At the r²SCAN+rVV10 shifted to the HSE06 gap level, C14H8AgN3O3 (P-1) shows a direct absorption edge (α = 1 μm⁻¹) of 2.89 eV, a theoretical optical absorption onset relative to E_g of 0.05 eV, a direct absorption edge (α = 10 μm⁻¹) of 3.36 eV, a coefficient of direct absorption for 589 nm light of 0.00 per μm and a theoretical maximum power conversion efficiency of a 0.5 μm thick solar cell from direct absorption of 5.5 %.

Experimentally, C12H26N2O10 (P-1) has a volume of 8.23 Å³/atom (120 K, diffraction). According to r²SCAN+rVV10, C12H26N2O10 (P-1) has a cell volume per atom of 7.8 A^3/atom.

At the DFT (r2SCAN) level, calcium cadmium tin oxide (CaCdSnO4) (Imma) shows a Cd 4d orbital occupancy per atom of 9.9, an occupied Cd 4d band center relative to the valence band maximum of -6.36 eV, a Sn 5s orbital occupancy per atom of 0.7, an occupied Sn 5s band center relative to the valence band maximum of -6.17 eV, a Sn 5p orbital occupancy per atom of 0.9 and an occupied Sn 5p band center relative to the valence band maximum of -3.66 eV.

At the DFT (r2SCAN) level, zirconium manganese aluminum carbide (Zr2Mn4Al3C3) (C2/c) shows a cell volume per atom of 12.7 A^3/atom.

According to hybrid DFT (HSE06), V3O4F2 (Pmn21) has a theoretical minimum direct band gap of 1.69 eV.

At the DFT (r2SCAN) level, the V-W-Co compound V2WCo9 (R3m) shows a minimum Co–Co interatomic distance of 2.44 Å, a d_NN(V–Co) of 2.45 Å and a d_NN(W–Co) of 2.48 Å.

According to DFT (r2SCAN), the Pd-Cu-Zn compound Pd2Cu5Zn (Pbam) has a bare plasma frequency ω_pl of 5.78 eV, a Fermi velocity v_F (rms) of 8.59 ×10⁵ m/s, a ρ_0λ product of 13.4 ×10⁻¹⁶ Ω m², a ħω_p,min of 5.67 eV, a maximum plasma frequency of 5.94 eV and a product of resistivity and electron mean free path along the most favourable axis of 12.4 ×10⁻¹⁶ Ω m².

According to DFT (r2SCAN), Tb5Ge3C (P63/mcm) has an average atomic basin volume of terbium from Bader analysis of 18.1 Å³, an average atomic basin volume of germanium from Bader analysis of 32.3 Å³ and an average atomic basin volume of carbon from Bader analysis of 17.1 Å³.